Computed values

| Crystal | Symmetry | Case | Method | Remark | Result | measured |
|---|---|---|---|---|---|---|
| UCo2Ni2In | C2221 | - | PBEsol | - | electronic density of states near the Fermi level (within about 0.4 eV) 1.156 states/eV per atom; energy relative to the ordered Imm2 structure -5.293 meV per atom | - |
| Co₂Sn₃ | C2/m | - | LDA | doubtful: it includes the strain energy of another functional's geometry | relative energy E_rel (reference: P63/mmc structure) 93.03 meV per atom | - |
| CsCoS₂ | Immm | -2.25% (100) biaxial strain | PBEsol | - | mean atomic volume 24.9 Å³ per atom | - |
| fluorine | Fmmm | - | r2SCAN+rVV10 | doubtful | orientationally averaged effective hole mass (harmonic average) 4.327 m₀ | - |
| Pd₅PbP | P4/mmm | - | PET-OMAD-S (machine-learned potential) | without LO-TO splitting | top zone-centre optical mode 318 cm^-1 | - |
| C₁₆H₆S₆ | C2/c | under 1.5 GPa pressure | DD-r2SCANH | - | theoretical bandgap 2.34 eV | - |
| Mo₃Pt₄Co | Cmm2 | at the lattice parameters of Mo₃Ru₄Co | r²SCAN | - | bulk modulus B 355 GPa | - |
| BaLaCuS₂Se | Cmcm | - | PBEsol | - | E_f -1.71 eV/atom | - |
| B6NP5 | Pmm2 | +1.5% biaxial strain in the (001) plane | GFN1-xTB (tight binding) | - | mean atomic volume 11.1 Å³ per atom | - |
| CrRu2Rh6 | C2/m | - | PBEsol+DMFT | - | largest long-lived d-shell local moment in the paramagnetic state 0.400 μ_B; largest equal-time local magnetic moment of any d shell 2.148 μ_B; mass enhancement m*/m 1.241 | - |
| AgZn₂GaO₄ | I4̄2m | under 4 GPa pressure | HSE06 | - | a 4.820 Å; c 8.542 Å; mass density 6.231 g/cc; average nearest-neighbor distance 1.931 Å; minimum distance from O to its nearest neighbors 1.838 Å; distance from oxygen to the furthest atom in its first coordination sphere 1.985 Å | - |
| zincblende magnesium telluride | - | -4.5% strain along the [111] axis, no transverse cell relaxation | revPBE0 | - | theoretical smallest direct gap 4.022 eV; median energy of optical excitations 6.636 eV | unstrained MgTe (F-43m): band gap = 3.6 eV |
| lithium tantalate | Pnma | under 3 GPa pressure | HSE06 | - | theoretical smallest direct gap 4.350 eV | LiTaO3 (R3c) at ambient pressure: smallest direct gap = 4.9 eV (298 K) |
| LiOsI₆ | R3̄m | under 1 GPa pressure | AM05 | - | electronic density of states near the Fermi level (within about 0.2 eV) 1.181 states/eV per atom; spin polarisation in the vicinity of the Fermi level -6.83 %; maximum local spin moment 1.164 μ_B | - |
| 2H-ScCuO₂ | P6₃/mmc | - | r²SCAN | - | mean atomic volume 12.8 Å³ per atom | volume = 12.77 Å³/atom (50 K, diffraction) |
| B2Al3As4Sb | Imm2 | - | PBEsol | - | E_f 0.01 eV/atom | - |
| Ag₂SnSe₂Te | Cmc2₁ | under 1 GPa pressure | mBJ | - | theoretical smallest direct gap 0.695 eV | - |
| C₁₇H₁₅NO₄ | P1 | +2% (001) biaxial strain | rVV10 | doubtful | CBM effective mass 4.93 m₀ | - |
| Ca3Ni7SiGe | R-3m | R-3m order with 100% unlike pairs | LDA | - | electronic density of states near the Fermi level (within about 0.4 eV) 0.596 states/eV per atom | - |
| Mo2As3 | C2/m | +1.6% biaxial strain in the (001) plane, other dimensions held | HSE06 | - | electronic density of states near the Fermi level (within about 0.2 eV) 0.284 states/eV per atom | - |
| cupric oxide | P4₂/mmc | +1.5% (110) biaxial strain | PET-OMAD-S (machine-learned potential) | - | mean atomic volume 10.7 Å³ per atom | unstrained CuO (C2/c): volume = 10.13 Å³/atom (diffraction) |
| CaAu₄In₂ | I4/mmm | - | PBEsol | - | mean atomic volume 20.2 Å³ per atom | - |
| V₃CuN | Pm3̄m | at the lattice parameters of Co₃CuN | HSE06 | - | electronic density of states near the Fermi level (within about 0.2 eV) 0.563 states/eV per atom; shear modulus (VRH average) 91.65 GPa; aggregate Young's modulus Y (VRH) 252.1 GPa; c11 477.6 GPa; c12 266.2 GPa; c44 83.31 GPa | - |
| gamma-MnS | P63mc | - | PBEsol | not the ground state | orbital moment of the most magnetic element 0.003 μ_B | - |